At the a Pourbaix diagram (r2SCAN, with tabulated energies of ions and oxides) level, orthorhombic Zr2TiN (Immm) (pH: 0) shows a Gibbs free energy relative to the stable Pourbaix phases at 0.34 V and pH 0 of 4.21 eV atom⁻¹, a proportion of atoms other than O and H forming aqueous or gaseous species at 0.34 V and pH 0 of 50 % and a volume of oxygen-bearing solid decomposition products relative to the original volume at 0.34 V and pH 0 of 1.0.